Computed values

Task: estimate the r2SCAN+U result for Ba5V3O12Cl [P63/m].
Answer: V/N 17.9 Å3/atom
In experiments on it, the volume is 17.76 Å³/atom (diffraction).

Q: What does r2SCAN+rVV10 give for TaIr2AlSb2 [I-42d]?
A: The V/N is 19.3 Å3/atom.

Q: What does r2SCAN+rVV10 give for AlIrBr6 [C2]?
A: The V/N is 26.5 Å3/atom.

Task: estimate the DFT-r2SCAN result for Mg3TeO6 [C2/c, no. 15].
Answer: V/N 11.1 Å3/atom

Task: estimate the r2SCAN+rVV10 result for PbIn2S4 [Pnma].
Answer: V/N 22.2 Å3/atom
In experiments on it, the volume is 22.13 Å³/atom (diffraction).

Q: What does DFT-PBEsol give for RbWO3 [Pm-3m, no. 221]?
A: The V/N is 12.4 Å3/atom.

Q: What does r2SCAN+rVV10 give for Ca3Au4(BF4)2F24 [P3]?
A: The V/N is 14.7 Å3/atom.

Q: What does DFT-r2SCAN give for LiTi2Ta6Nb10C15S6 [C2/m, no. 12]?
A: The V/N is 12.9 Å3/atom.

Task: estimate the r2SCAN+rVV10 result for tetragonal ZnP2.
Answer: V/N 19.4 Å3/atom
Measurements on it find a volume of 19.99 Å³/atom (diffraction).

Task: estimate the DFT-r2SCAN result for RbPbBiTeO6 [Pmn21, no. 31].
Answer: V/N 15.4 Å3/atom

Q: What does DFT-r2SCAN give for Ba2P2S6 [P21/c, no. 14]?
A: The V/N is 26.4 Å3/atom.
Experimentally, it has a volume of 25.44 Å³/atom (diffraction).

Q: What does DFT-HSE06 give for Tl2TiO5 [Pnma, no. 62]?
A: The V/N is 13.3 Å3/atom.

Task: estimate the DFT-r2SCAN result for Ti3Ru4Si [Im-3m, no. 229].
Answer: V/N 13.8 Å3/atom

Q: What does DFT-r2SCAN give for B33 HfPt?
A: The V/N is 18.7 Å3/atom.
In the lab, HfPt (Pm-3m) shows a volume of 16.85 Å³/atom (diffraction).

Q: What does DFT-r2SCAN give for Ti4Al3Si [I4/mmm]?
A: The V/N is 15.5 Å3/atom.

Task: estimate the DFT-r2SCAN result for Tl2SiO5 [C2/c].
Answer: V/N 13.6 Å3/atom

Q: What does DFT-HSE06 give for Ba8ZnB6N12 [Fd-3m, no. 227]?
A: The V/N is 17.8 Å3/atom.

Q: What does DFT-r2SCAN give for Nb7In2C6 [R-3m]?
A: The V/N is 13.4 Å3/atom.

Q: What does DFT-PBEsol give for Y2Sc2HfN5 [R-3m, no. 166]?
A: The V/N is 12.4 Å3/atom.

Q: What does DFT-r2SCAN give for HfZrTiSi4SbSe [Amm2]?
A: The V/N is 17.5 Å3/atom.

Task: estimate the DFT-r2SCAN result for In2Hf3N4 [P-3m1].
Answer: V/N 16.6 Å3/atom

Q: What does DFT-r2SCAN give for Zn47Cr15Zr2N64 [Cm, no. 8]?
A: The V/N is 11.4 Å3/atom.

Q: What does DFT-r2SCAN give for NaZr2Nb2Ge2O [P4/nmm, no. 129]?
A: The V/N is 18.1 Å3/atom.

Q: What does r2SCAN+rVV10 give for YGaS3 [Ama2]?
A: The V/N is 25.3 Å3/atom.

Q: What does r2SCAN+rVV10 give for Cs2RbAl2AsSe3 [Pnma]?
A: The V/N is 32.8 Å3/atom.

Q: What does r2SCAN+rVV10 give for Tl2Ti2O7 [Fd-3m, no. 227]?
A: The V/N is 11.7 Å3/atom.

Q: What does DFT-r2SCAN give for Ti5Si3Te [P21/c, no. 14]?
A: The V/N is 16.3 Å3/atom.

Q: What does r2SCAN+rVV10 give for Li3Ga4Se8 [P-4, no. 81]?
A: The V/N is 23.7 Å3/atom.

Task: estimate the r2SCAN+rVV10 result for Rb2Co3Ga13 [Pmma, no. 51].
Answer: V/N 18.5 Å3/atom

Task: estimate the DFT-r2SCAN result for ferrite (Fe).
Answer: V/N 11.8 Å3/atom
Experimentally, Fe (Im-3m) has a volume of 11.64 Å³/atom (10 K, diffraction).

Q: What does DFT-r2SCAN give for MgBePtO4 [Pnma, no. 62]?
A: The V/N is 9.9 Å3/atom.

Task: estimate the DFT-r2SCAN result for CaThGe3O9 [R-3, no. 148].
Answer: V/N 11.8 Å3/atom